hexagonal cadmium telluride, +3% equibiaxial strain in (11-20); SevenNet-l3i5 (machine-learned potential) (remark: without LO-TO splitting); highest Γ-point phonon frequency 125 cm⁻¹; vs expt.: unstrained CdTe (F-43m): highest zone-centre phonon = 141 cm⁻¹ (Raman scattering)
A15 V3Au (Pm-3n), +2.4% biaxial strain in the (001) plane; r2SCAN (remark: doubtful; without LO-TO splitting); highest Γ-point phonon frequency 248 cm⁻¹